Computed values

DFT (PBEsol) gives the mercury tantalum vanadium sulfide Hg2TaVS4 (#160) (remark: the magnetic order is undecided) a largest atomic magnetic moment of 0.19 Bohr magnetons, a volume magnetization μ_0M of 0.02 T, an absolute value of the spin polarization at E_F of 1 % and a magnetic energy difference ΔE = E_other − E_FM (lowest-energy other order) of 2 meV per magnetic atom.

DFT (r2SCAN) gives Ti2Se2S (#71) (remark: the magnetic order is undecided) a largest atomic magnetic moment of 0.23 Bohr magnetons, a volume magnetization μ_0M of 0.00 T, an absolute value of the spin polarization at E_F of 0.0 % and a magnetic energy difference ΔE = E_other − E_FM (lowest-energy other order) of -0.5 meV per magnetic atom.

DFT (PBE) gives the Nb-Pt-Sn compound NbPtSn (#216) a largest atomic magnetic moment of 0.61 Bohr magnetons, a volume magnetization μ_0M of 0.17 T, an absolute value of the spin polarization at E_F of 71 % and a magnetic energy difference ΔE = E_other − E_FM (lowest-energy other order) of 29 meV per magnetic atom.

r²SCAN+U gives Li2SrMnF6 (R3) a largest atomic magnetic moment of 4.26 Bohr magnetons, a volume magnetization μ_0M of 0.00 T and a magnetic energy difference ΔE = E_other − E_FM (lowest-energy other order) of -1 meV per magnetic atom.

DFT (r2SCAN) predicts that KNb3S6 (P21/m) has a largest atomic magnetic moment of 0.23 Bohr magnetons, a volume magnetization μ_0M of 0.00 T, an absolute value of the spin polarization at E_F of 0.0 % and a magnetic energy difference ΔE = E_other − E_FM (lowest-energy other order) of -8 meV per magnetic atom.

r²SCAN+rVV10 gives Gd2SnS2I4 (#12) a largest atomic magnetic moment of 6.96 Bohr magnetons, a volume magnetization μ_0M of 0.00 T and a magnetic energy difference ΔE = E_other − E_FM (lowest-energy other order) of -1.2 meV per magnetic atom.

r²SCAN+rVV10 predicts that the cesium molybdenum bromide Cs2MoBr6 (#139) has a largest atomic magnetic moment of 1.47 Bohr magnetons, a volume magnetization μ_0M of 0.00 T and a magnetic energy difference ΔE = E_other − E_FM (lowest-energy other order) of -7 meV per magnetic atom.

DFT (r2SCAN) predicts that the sodium barium ytterbium nitride Na3BaYbN (#156) (remark: the magnetic order is undecided) has a largest atomic magnetic moment of 0.31 Bohr magnetons, a volume magnetization μ_0M of 0.01 T, an absolute value of the spin polarization at E_F of 45 % and a magnetic energy difference ΔE = E_other − E_FM (lowest-energy other order) of 0.0 meV per magnetic atom.

DFT (PBEsol) predicts that niobium monotelluride (#225) (remark: the magnetic order is undecided) has a largest atomic magnetic moment of 0.62 Bohr magnetons, a volume magnetization μ_0M of 0.00 T, an absolute value of the spin polarization at E_F of 0.0 % and a magnetic energy difference ΔE = E_other − E_FM (lowest-energy other order) of -4 meV per magnetic atom.

hybrid DFT (HSE06) gives WAl2 (Fm-3m) a largest atomic magnetic moment of 1.47 Bohr magnetons and a volume magnetization μ_0M of 0.42 T.

DFT (r2SCAN) predicts that the Li-Y-Ru-Rh compound LiYRuRh3 (#186) has a largest atomic magnetic moment of 0.64 Bohr magnetons, a volume magnetization μ_0M of 0.12 T, an absolute value of the spin polarization at E_F of 25 % and a magnetic energy difference ΔE = E_other − E_FM (lowest-energy other order) of 16.6 meV per magnetic atom.

DFT (r2SCAN) predicts that the terbium manganese silicide TbMn2Si2 (#139) (remark: 4f moments left out) has a largest atomic magnetic moment of 3.20 Bohr magnetons, a volume magnetization μ_0M of 0.00 T, an absolute value of the spin polarization at E_F of 0.0 % and a magnetic energy difference ΔE = E_other − E_FM (lowest-energy other order) of -38 meV per magnetic atom. In the lab, it shows an ordered moment of 8.9 μB (for Tb, 4.2 K, neutron powder diffraction) and a saturation moment per atom of 1.12 μB (ThCr2Si2 type, powder, 4.2 K, at 20 kOe, Faraday method).

DFT (r2SCAN) gives the cerium ruthenium silicide CeRuSi3 (#107) (remark: the magnetic order is undecided) a largest atomic magnetic moment of 0.69 Bohr magnetons, a volume magnetization μ_0M of 0.09 T, an absolute value of the spin polarization at E_F of 57 % and a magnetic energy difference ΔE = E_other − E_FM (lowest-energy other order) of 3 meV per magnetic atom.

DFT (r2SCAN) gives the thallium manganese telluride TlMnTe2 (#119) a largest atomic magnetic moment of 4.15 Bohr magnetons, a volume magnetization μ_0M of 0.36 T, an absolute value of the spin polarization at E_F of 99 % and a magnetic energy difference ΔE = E_other − E_FM (lowest-energy other order) of 28 meV per magnetic atom.

DFT (r2SCAN) gives the terbium zirconium antimonide TbZrSb (#139) (remark: 4f moments left out; the magnetic order is undecided) a largest atomic magnetic moment of 0.04 Bohr magnetons, a volume magnetization μ_0M of 0.03 T, an absolute value of the spin polarization at E_F of 9 % and a magnetic energy difference ΔE = E_other − E_FM (lowest-energy other order) of -1 meV per magnetic atom. As measured, it has an ordered moment of 5.6 μB (powder, for Tb, 2 K, neutron diffraction).

DFT (r2SCAN) gives PaFeC2 (Amm2) a largest atomic magnetic moment of 1.14 Bohr magnetons, a volume magnetization μ_0M of 0.00 T, an absolute value of the spin polarization at E_F of 0.0 % and a magnetic energy difference ΔE = E_other − E_FM (lowest-energy other order) of -34.7 meV per magnetic atom.

DFT (r2SCAN) predicts that the lithium iron antimonide Li4FeSb2 (#129) has a largest atomic magnetic moment of 3.13 Bohr magnetons, a volume magnetization μ_0M of 0.00 T and a magnetic energy difference ΔE = E_other − E_FM (lowest-energy other order) of -274 meV per magnetic atom.

DFT (r2SCAN) gives Mg6CoGe2H6 (#139) a largest atomic magnetic moment of 0.43 Bohr magnetons, a volume magnetization μ_0M of 0.00 T, an absolute value of the spin polarization at E_F of 0.0 % and a magnetic energy difference ΔE = E_other − E_FM (lowest-energy other order) of -14.8 meV per magnetic atom.

DFT (r2SCAN) gives the cerium ruthenium carbide CeRuC2 (#38) a largest atomic magnetic moment of 0.44 Bohr magnetons, a volume magnetization μ_0M of 0.00 T, an absolute value of the spin polarization at E_F of 0.0 % and a magnetic energy difference ΔE = E_other − E_FM (lowest-energy other order) of -11.1 meV per magnetic atom.

DFT (r2SCAN) predicts that the V-Ga compound V2Ga5 (#127) has a largest atomic magnetic moment of 1.74 Bohr magnetons, a volume magnetization μ_0M of 0.00 T, an absolute value of the spin polarization at E_F of 0.0 % and a magnetic energy difference ΔE = E_other − E_FM (lowest-energy other order) of -125 meV per magnetic atom.

DFT (r2SCAN) predicts that LaCd2 (P6/mmm) (remark: the magnetic order is undecided) has a largest atomic magnetic moment of 0.12 Bohr magnetons, a volume magnetization μ_0M of 0.00 T, an absolute value of the spin polarization at E_F of 0.0 % and a magnetic energy difference ΔE = E_other − E_FM (lowest-energy other order) of -3 meV per magnetic atom.

DFT (r2SCAN) predicts that the titanium palladium zinc hydride TiPd3Zn2H (#65) has a largest atomic magnetic moment of 0.56 Bohr magnetons, a volume magnetization μ_0M of 0.00 T, an absolute value of the spin polarization at E_F of 0.0 % and a magnetic energy difference ΔE = E_other − E_FM (lowest-energy other order) of -10 meV per magnetic atom.

DFT (PBEsol) predicts that the lanthanum iodide La2I (#164) (remark: the magnetic order is undecided) has a largest atomic magnetic moment of 0.12 Bohr magnetons, a volume magnetization μ_0M of 0.06 T, an absolute value of the spin polarization at E_F of 17 % and a magnetic energy difference ΔE = E_other − E_FM (lowest-energy other order) of 1 meV per magnetic atom.

hybrid DFT (HSE06) gives the gadolinium iron hydride GdFe2H6 (#216) a largest atomic magnetic moment of 6.92 Bohr magnetons, a volume magnetization μ_0M of 0.64 T and a magnetic energy difference ΔE = E_other − E_FM (lowest-energy other order) of -14 meV per magnetic atom.

DFT (r2SCAN) gives the Pt-Ti-Ga compound Pt2TiGa (#139) a largest atomic magnetic moment of 0.47 Bohr magnetons, a volume magnetization μ_0M of 0.17 T, an absolute value of the spin polarization at E_F of 29 % and a magnetic energy difference ΔE = E_other − E_FM (lowest-energy other order) of 13 meV per magnetic atom.

DFT (r2SCAN) gives the strontium manganese antimonide SrMn2Sb2 (#164) a largest atomic magnetic moment of 4.26 Bohr magnetons, a volume magnetization μ_0M of 0.00 T and a magnetic energy difference ΔE = E_other − E_FM (lowest-energy other order) of -220 meV per magnetic atom.

r²SCAN+rVV10 predicts that the europium ytterbium tin chloride EuYbSnCl6 (#174) (remark: the magnetic order is undecided) has a largest atomic magnetic moment of 6.87 Bohr magnetons, a volume magnetization μ_0M of 0.39 T and a magnetic energy difference ΔE = E_other − E_FM (lowest-energy other order) of 0.0 meV per magnetic atom.

DFT (r2SCAN) gives LiV3Au2H4 (P4/mmm) a largest atomic magnetic moment of 1.51 Bohr magnetons, a volume magnetization μ_0M of 0.00 T and an absolute value of the spin polarization at E_F of 0.0 %.

DFT (r2SCAN) gives CoHg2 (P4/mmm) a largest atomic magnetic moment of 1.75 Bohr magnetons, a volume magnetization μ_0M of 0.00 T, an absolute value of the spin polarization at E_F of 0.0 % and a magnetic energy difference ΔE = E_other − E_FM (lowest-energy other order) of -15.5 meV per magnetic atom.

DFT (r2SCAN) predicts that the lithium manganese copper arsenide LiMn2CuAs2 (#137) has a largest atomic magnetic moment of 3.96 Bohr magnetons, a volume magnetization μ_0M of 0.00 T and a magnetic energy difference ΔE = E_other − E_FM (lowest-energy other order) of -409 meV per magnetic atom.

DFT (r2SCAN) predicts that the Nb-Ga-Pb compound Nb6GaPb (#200) (remark: the magnetic order is undecided) has a largest atomic magnetic moment of 0.14 Bohr magnetons, a volume magnetization μ_0M of 0.13 T, an absolute value of the spin polarization at E_F of 4 % and a magnetic energy difference ΔE = E_other − E_FM (lowest-energy other order) of 4 meV per magnetic atom.

DFT (r2SCAN) predicts that the Tc-Al compound TcAl2 (#139) has a largest atomic magnetic moment of 0.51 Bohr magnetons, a volume magnetization μ_0M of 0.22 T, an absolute value of the spin polarization at E_F of 50 % and a magnetic energy difference ΔE = E_other − E_FM (lowest-energy other order) of 4 meV per magnetic atom.